DFT results

Task: estimate the PBE result for Al6Zr3Hf3C10 (space group P3m1) (under 10 GPa).
Answer: volume per atom 11.6 A^3/atom

Task: estimate the PBE+D3(BJ) result for Bi2Ga2Cd (space group Cmmm).
Answer: volume per atom 26.2 A^3/atom

Task: estimate the MACE-MPA-0+D3(BJ) (machine-learned potential) result for Sc4Y3N7 (space group R-3m) (R-3m-type order, 29% pairs of dissimilar atoms).
Answer: relative energy vs. R3m ordering -0.024 meV per atom

Task: estimate the PBE+D3(BJ) result for PtSnS2Se2 (space group P3m1) (+1.2% uniaxial strain parallel to [1-100]) (remark: doubtful: the gap is so narrow that the bands may be crossed or inverted).
Answer: computed band gap 0.12 eV

Task: estimate the HSE06 result for SnNaN (space group P63mc).
Answer: computed smallest direct gap 2.230 eV

Task: estimate the LDA result for TiPd5 (space group F-43m).
Answer: DOS within ~0.2 eV of EF 0.797 states/eV per atom

Q: What does r²SCAN+SOC give for L12 Pd3Ti?
A: The volume per atom is 14.8 A^3/atom.
Measurements on it find a volume of 13.94 Å³/atom (diffraction).

Task: estimate the PET-OMat-S (machine-learned potential) result for Ti2ZrHfO8 (space group Pmmm) ((001) plane strained biaxially by +1%).
Answer: volume per atom 12.0 A^3/atom